First-principles data

lithium manganese oxide (LiMnO2) in Fddd, (001)-plane biaxial strain: -2.25%, cell clamped out of plane | GGA-PBEsol | hole mass (harmonic mean over directions): 2.063 m_e | largest spin moment on one atom: 3.387 μB | energy relative to the unstrained cell: 12.11 meV/atom | mean in-plane stress, positive in tension: -9.514 GPa; vs observed: LiMnO2 (Pmmn): ordered moment 3.69 μB (for Mn, at 11 K, by neutron diffraction, on a powder)
aluminum vanadium carbide (AlVC2) in P3m1 | PET-OMAD-S (machine-learned potential) | shear modulus (Hill average): 68.59 GPa | Young's modulus (Hill average): 183.4 GPa | elastic constant C11: 299.0 GPa | elastic constant C12: 217.0 GPa | elastic constant C13: 91.50 GPa | elastic constant C33: 310.5 GPa
magnesium titanium oxide (MgTiO3) in P4mm, with the lattice vectors of MgHfO3 | r2SCANh | calculated smallest direct gap: 4.517 eV; vs observed: unstrained MgTiO3 (geikielite, R-3): band gap 3.7 eV
CuCoNi2Al4 intermetallic in Pmmm, under uniaxial strain of -1% in the [010] direction | GGA-PBEsol | longest distance from Cu to its first shell of neighbours: 2.521 Å | mean transverse strain: 0.404 %
1T-SnSe2 in P-3m1, at p = 8 GPa | PBE+D3(BJ) | lowest optical phonon at the zone centre (negative if imaginary): 157.6 cm⁻¹
wurtzite ZnO in P63mc, strained +4.5% in shear between [11-20] and [0001] | DFT-LDA | energy relative to the unstrained cell: 2.704 meV/atom | shear stress: 1.697 GPa
pyrochlore Y2Mn2O7, FM spin arrangement | r2SCAN meta-GGA | net magnetic moment: 0.55 μB/atom; vs observed: Y2Mn2O7 (Fd-3m): saturation moment per atom 0.4818 μB (powder, 5 K, magnetization versus field)
rhenium bismuth sulfide (Re3Bi2S3) in P-62m | PET-OMAD-S (machine-learned potential) | elastic constant C44: 53.77 GPa
CoCuSi2As2 in R3m | SevenNet-l3i5 (machine-learned potential) | volume: 15.2 Å³/atom
Mo6NiS8 in R-3, at 4 GPa | GGA-PBEsol | lattice constant a: 9.079 Å | lattice constant c: 10.28 Å | density: 6.048 g/cm³ | mean distance to the nearest neighbour: 2.333 Å | shortest distance from S to its first shell of neighbours: 2.134 Å | longest distance from S to its first shell of neighbours: 2.473 Å
LaSb3O9 in C2221 | DFT-LDA (remark: doubtful: it includes the strain energy of another functional's geometry) | formation energy: -1.78 eV/atom
Cu3BrI2 in Cc | PET-MAD-S 1.6 (machine-learned potential) | formation energy: -0.34 eV/atom
In5NP2As2 in R3m | r2SCAN+rVV10 (remark: doubtful: it includes the strain energy of another functional's geometry) | formation energy: -0.18 eV/atom
IrAsI, sheet, -3% biaxial strain in its plane | GGA-PBE | density of states within about 0.2 eV of the Fermi level: 0.854 states/eV per atom
ZrTaCu2 in P4mm | GGA-PBEsol | volume: 15.6 Å³/atom
CsCl-type TlI in Pm-3m | GGA-PBEsol | mean electron effective mass: 0.27 m_e
SnSi7C4Ge4 in P3m1 | GGA-PBEsol | volume: 15.3 Å³/atom
niobium silicide (Nb3Si) in I-4, -2.25% (001) biaxial strain | SevenNet-0 (machine-learned potential) | energy relative to the unstrained cell: 12.75 meV/atom | mean in-plane stress, positive in tension: -5.675 GPa
aluminum antimonide (AlSb) in F-43m, with the lattice vectors of GaSb | r2SCAN+D3(BJ) | bulk modulus: 64 GPa; vs observed: unstrained AlSb (F-43m): bulk modulus 59.3 GPa (single crystal, 300 K)
B1 MgO, under uniaxial strain of +1.5% in the [110] direction | GGA-PBE | static dielectric constant: 11.1; vs observed: unstrained MgO (cubic, Fm-3m): static permittivity 9.65 (298 K)
thorium cobalt germanide (ThCo2Ge2) in P4/nmm, spins antiparallel between neighbouring (100) planes | r2SCAN meta-GGA (remark: doubtful) | largest spin moment on one atom: 1.166 μB
copper scandium aluminum oxide (Cu2ScAlO4) in P-6m2, +1.5% (11-20) biaxial strain | rigid-ion Morse (force field) | volume: 11.5 Å³/atom
rocksalt MgSe, under uniaxial strain of -0.75% in the [110] direction | GW (G0W0 from PBE) | calculated band gap: 2.80 eV; vs observed: unstrained MgSe (zinc blende, F-43m): band gap 4.05 eV (300 K)
cubic Pb2ScNbO6 in Fm-3m | SCAN | mean electron effective mass: 0.28 m_e
TiSn2S4Se2 in P3m1 | PET-MAD-S 1.6+D3(BJ) (machine-learned potential) | bulk modulus: 40 GPa
Co2PtNi intermetallic in R3m | EAM (force field) | lowest optical phonon at the zone centre (negative if imaginary): 66.14 cm⁻¹
AlB5P6 in P-6m2 | PBE+D3(BJ) | volume: 17.2 Å³/atom
tungsten rhenium selenide (WReSe4) in P-6m2 | rev-vdW-DF2 | volume: 20.4 Å³/atom
SnSi6Ge7 in R3, +1.6% (0001) biaxial strain | SCAN | hole mass (harmonic mean over directions): 0.136 m_e
Ta3MoVC5 in R3m | GGA-PBE | lattice constant a: 3.118 Å | lattice constant c: 37.95 Å | density: 11.69 g/cm³ | mean distance to the nearest neighbour: 2.191 Å | shortest distance from Mo to its first shell of neighbours: 2.194 Å | longest distance from Mo to its first shell of neighbours: 2.197 Å
gallium aluminum phosphide (GaAlP2) in P3m1, under uniaxial strain of +0.5% in the [0001] direction | r2SCAN meta-GGA | mean transverse strain: -0.087 %
MgZn5O6 in Cm | GGA-PBE | volume: 12.4 Å³/atom